Computed values

crystal, space group, case, functional, remark, result, experiment
MoNb₂CN₂, "P3m1, #156", -, PET-MAD-S 1.6 (machine-learned potential), -, formation energy -0.90 eV/atom, -
AlB2-type scandium diboride, -, -, r2SCAN, -, "resistivity times mean free path, ρλ (in the basal plane) 9.905 10⁻¹⁶ Ω m²; resistivity times mean free path, ρλ (along c) 12.02 10⁻¹⁶ Ω m²", -
2H-tin disulfide, "P-3m1, #164", -, r²SCAN+D3(BJ), -, hole mass (harmonic mean over directions) 0.832 m_e, -
Al₂PSb, "P-4m2, #115", under uniaxial strain of +1% in the [100] direction, PBE+D3(BJ), -, "energy relative to the unstrained cell 0.739 meV/atom; uniaxial stress, positive in tension 0.975 GPa", -
MoNbAlC, P-6m2, -, PBEsol, -, bulk modulus 195 GPa, -
KAs₄O₆Br, "P6/mmm, #191", -, r2SCAN, -, volume 18.1 Å³/atom, volume = 17.91 Å³/atom (diffraction)
K4Br3Cl, Pm-3m, -, r²SCAN+D3(BJ), doubtful: it includes the strain energy of another functional's geometry, energy of mixing from KCl and KBr in the Fm-3m structure 7.451 meV/atom, -
cubic Laves phase Pd₂Ca, -, -, PBE, -, formation energy -0.74 eV/atom, -
2H-silicon carbide, "P6₃mc, #186", under biaxial strain of +2% in the (0001) plane, PBEsol, -, shear modulus (Hill average) 177.5 GPa; Young's modulus (Hill average) 407.4 GPa; elastic constant C11 449.5 GPa; elastic constant C12 76.92 GPa; elastic constant C13 43.94 GPa, "unstrained SiC (phase not stated): shear modulus = 192 GPa, Young's modulus = 450 GPa (ceramic, 298 K)"
zinc silicon nitride, "R3m, #160", under biaxial strain of -1.5% in the (0001) plane, PBEsol, -, shear modulus (Hill average) 95.19 GPa; Young's modulus (Hill average) 247.0 GPa; elastic constant C11 361.5 GPa; elastic constant C12 136.6 GPa; elastic constant C13 108.1 GPa, -
Zn₅Ca, "P6/mmm, #191", -, r2SCAN, -, "resistivity times mean free path, ρλ (along c) 10.89 10⁻¹⁶ Ω m²", -
thallium gallium diselenide, "I4/mcm, #140", -, PBEsol, -, density 7.100 g/cm³; mean distance to the nearest neighbour 2.630 Å; lattice constant a 7.952 Å; lattice constant c 6.391 Å; mean distance from Ga to its 4 nearest neighbours 2.441 Å, "density = 6.72 g/cm³ (TlSe type, high-pressure form II, directly measured density), a = 8.053, c = 6.417 Å (TlSe type, high-pressure form II, X-ray diffraction)"